DFT results

CdCl2 in No. 166; vdW-DF-cx (remark: without LO-TO splitting); highest Γ-point phonon frequency: 222 1/cm
zinc-blende GaSb in F-43m; MS2 (remark: without LO-TO splitting); highest Γ-point phonon frequency: 224 1/cm; vs observed: highest zone-centre phonon 225.6 cm⁻¹ (zinc blende, Raman scattering)